First-principles data

We ran r2SCAN meta-GGA on Ti3P-type Nb₃Si and found that its cell volume per atom is 17 Å3/atom. As measured, it has a volume of 16.95 Å³/atom (diffraction).
When CaYNi2As2 (P-3m1) is calculated with r2SCAN meta-GGA, the cell volume per atom is 19 Å3/atom.
When La2Rh4ZnGe3 (P-4m2) is calculated with r2SCAN meta-GGA, the cell volume per atom is 19 Å3/atom.
We ran r2SCAN+rVV10 on Li₂TeO₃ (P1̄) and found that its cell volume per atom is 13 Å3/atom. When Li2TeO3 (C2/m) is measured, the volume is 27.53 Å³/atom (diffraction).